Simulation summary

InTe (No. 160), two-dimensional structure, 2L by DFT-LDA => theoretical VBM–CBM gap 0.88 eV [experiment: InTe (P63/mmc): band gap = 2.1 eV (film, 1 layer, scanning tunnelling spectroscopy)]
Ni₂Cu (No. 139) by DFT (PBE) => density of states N(E) averaged over approximately E_F ± 0.2 eV 1.365 states/eV per atom, mean Fermi speed 2.305 10⁵ m/s, spin polarization near E_F -70.45 %, largest local spin magnetic moment μ_spin 0.472 μ_B
γ-MoC (P-6m2) by DFT (PBEsol) => formation enthalpy -0.22 eV/atom [experiment: formation enthalpy = -8.4 kJ/mol (simple hexagonal, 298 K)]
Si₆C₅Ge (No. 8), neutral Cu interstitial (Cuᵢ), 24-atom supercell by DFT (PBEsol) => density of states N(E) averaged over approximately E_F ± 0.4 eV 0.124 states/eV per atom
IrCoSi₂ (No. 4), (001) facet, t_film = 9.2 Å by PET-OMat-S (machine-learned potential) => surface energy σ 1.43 J/m^2
ScNbSi4 (Amm2), (010) surface, 7.3 Å film by SevenNet-l3i5 (machine-learned potential) => surface energy σ 1.74 J/m^2
inverse spinel MgGa₂O₄ (No. 74), neutral Ga vacancy (V(Ga)) (4-fold site), 28-atom host supercell, chemical potentials taken from the elemental phases by SevenNet-l3i5 (machine-learned potential) => formation energy E_f 9.02 eV
hexagonal-diamond Ge (No. 194), (101̄0) facet, 6.9 Å thick hydrogen-passivated film by DFT (PBE) => theoretical minimum direct band gap 1.020 eV
PbGeSi6C6Sn2 (Pm) by PET-OMAD-S (machine-learned potential) => Voigt–Reuss–Hill shear modulus 46.65 GPa, Young's modulus (Voigt–Reuss–Hill average) 120.7 GPa, maximum phonon frequency at Γ (simulation cell) 867.0 cm^-1, VRH Poisson's ratio 0.294, polycrystalline longitudinal elastic wave velocity v_l 5.493 km/s, polycrystalline transverse sound velocity 2.969 km/s
In₂AlAs₃ (No. 119), (100) facet, t_film = 6.4 Å by PBE0@PBE => theoretical VBM–CBM gap 1.64 eV
Th₂CoN₃ (No. 71), (100) facet, t_film = 7.0 Å by DFT (PBEsol) => magnetic moment per atom 0.08 μB/atom
ordered In₀.₂Al₀.₈Sb (No. 8), neutral Al vacancy (V(Al)) (site 2 of 4), 30-atom supercell by PBE+D3(BJ) (remark: doubtful) => net spin magnetisation per cell 0.993 μ_B